## Ba1 Ir1 O6 Sn1 [P312], on the lattice of BaIrGeO6
DFT (PBEsol) results
net magnetic moment: 0.3 μB/atom

## C1 Si1 Sn2 [P3m1], -1% uniaxial strain along [0001]
r2SCAN meta-GGA results
lattice constant a: 3.897 Å
lattice constant c: 6.479 Å
density: 5.407 g/cm³
mean distance to the nearest neighbour: 2.308 Å
shortest distance from C to its first shell of neighbours: 2.205 Å
longest distance from C to its first shell of neighbours: 2.335 Å

## Ge1 Li1 Rh1 Ti1 [F-43m]
revPBE0 results
volume: 14 Å³/atom

## ScZnRhO4 [Imma], +0.75% biaxial strain in the (100) plane
DFT (PBEsol) results
lowest optical phonon at the zone centre (negative if imaginary): 102.7 cm⁻¹

## Sb4Se3 [R-3m], -1% uniaxial strain along [1-100]
r²SCAN+D3(BJ) results
volume: 28 Å³/atom

## Ag1 Ge1 Y2 [Amm2]
PET-OMAD-S (machine-learned potential) results
volume: 23 Å³/atom

## Ga1 Sb1, -2% biaxial strain in the (001) plane
HSE06 hybrid DFT results
theoretical smallest direct gap: 0.906 eV
energy relative to the unstrained cell: 7.474 meV/atom
mean in-plane stress, positive in tension: -2.020 GPa
observed: unstrained Ga1 Sb1 (cubic, F-43m): band gap = 0.7 eV (300 K)

## Be1 Te2 Zn1 [I-42d]
DFT (PBEsol) results
hole mass (harmonic mean over directions): 0.255 m_e
shear modulus (Hill average): 31.39 GPa
Young's modulus (Hill average): 79.17 GPa
energy relative to the P-4m2 structure: -12.73 meV/atom
Poisson's ratio (Hill average): 0.261

## Al1 Mo5 W2 [I4/mmm]
DFT (PBEsol) results
bulk modulus: 260 GPa

## LiAg2Al [Fm-3m], on the lattice of YAg2Al
HSE06 hybrid DFT results
density of states within about 0.2 eV of the Fermi level: 0.285 states/eV per atom
mean Fermi velocity: 12.65 10⁵ m/s

## S1 Sn7 Te6 [R-3m]
TASK results
theoretical smallest direct gap: 0.422 eV

## 2H β-GaSe, +2% biaxial strain in the (10-10) plane
HSE06+D3 results
lattice constant c: 16.73 Å
density: 4.754 g/cm³
mean distance to the nearest neighbour: 2.455 Å
shortest distance from Ga to its first shell of neighbours: 2.454 Å
longest distance from Ga to its first shell of neighbours: 2.473 Å
observed: unstrained GaSe (hexagonal, P63/mmc): density = 5.03 g/cm³; unstrained GaSe (β (GaS type), P63/mmc): c = 15.94 Å (β assignment uncertain)

## Li2 P2 Rb2 Sr1 [R-3m]
HSE06 hybrid DFT results
theoretical band gap: 0.0 eV

## Ba2 Li1 Nb1 O6 [Fm-3m]
r²SCAN+rVV10 results
remark: doubtful: a missing or small moment may come from starting with too little spin, or none
density of states within about 0.2 eV of the Fermi level: 1.226 states/eV per atom

## anti-ThCr2Si2-type Gd2BiO2, +2% biaxial strain in the (001) plane
LDA (VWN) results
density of states within about 0.2 eV of the Fermi level: 0.152 states/eV per atom
spin polarisation near the Fermi level: -11.97 %
largest spin moment on one atom: 6.865 μB

## As1 Au3 K1 Na2 Sb1 [R3m]
SOGGA results
volume: 24 Å³/atom

## Mg5NiO6 [C2/m]
HISS results
volume: 9 Å³/atom

## WMoTeSe3 [Pm]
r²SCAN+rVV10 results
formation energy: -0.5 eV/atom

## As2 K1 Mg2 Na1 [P4mm]
DFT-LDA results
bulk modulus: 35 GPa

## BaSrPt [I4mm]
WC results
remark: doubtful
mean Fermi velocity: 2.872 10⁵ m/s

## C1 Ca2 Fe2 Ge2 [C2/m]
PET-OMat-S (machine-learned potential) results
lowest optical phonon at the zone centre (negative if imaginary): 116.8 cm⁻¹

## Ni2 Rh1 Zr3 [P4/mmm]
HSE06 hybrid DFT results
remark: doubtful: this method may have relaxed the cell to another structure than the given one
density of states within about 0.2 eV of the Fermi level: 0.687 states/eV per atom

## As1 Cu1 S2 Sc2 [I-4m2]
N12 results
theoretical smallest direct gap: 1.237 eV

## Ag1 Al1 Hf1 Pd1 [F-43m]
r²SCAN+SOC results
volume: 17 Å³/atom

## Al2 S1 Se1 [R3m]
rev-vdW-DF2 results
theoretical smallest direct gap: 2.296 eV

## As3 Ga4 Sb1 [R3m]
DFT-LDA results
formation energy: -0.3 eV/atom

## MoAlB MAB phase
optPBE-vdW results
volume: 12 Å³/atom
observed: volume = 11.61 Å³/atom (diffraction)

## Hf1 Nb1 O4 [I-4m2], at 4 GPa
r2SCAN meta-GGA results
theoretical band gap: 0.0 eV

## In1 Mg1 Zn1 [P-62m]
HSE06 hybrid DFT results
density of states within about 0.2 eV of the Fermi level: 0.276 states/eV per atom

## GaAlP2 [R3m], +1.5% biaxial strain in the (0001) plane, other dimensions held
N12 results
energy relative to the unstrained cell: 5.848 meV/atom
mean in-plane stress, positive in tension: 3.224 GPa

## Cu2 Ni1 W1 [P4mm]
DFT (PBEsol) results
volume: 12 Å³/atom

## Cu1 Ni1 [I41/amd]
HSE06 hybrid DFT results
remark: doubtful: it includes the strain energy of another functional's geometry
formation energy: 0.2 eV/atom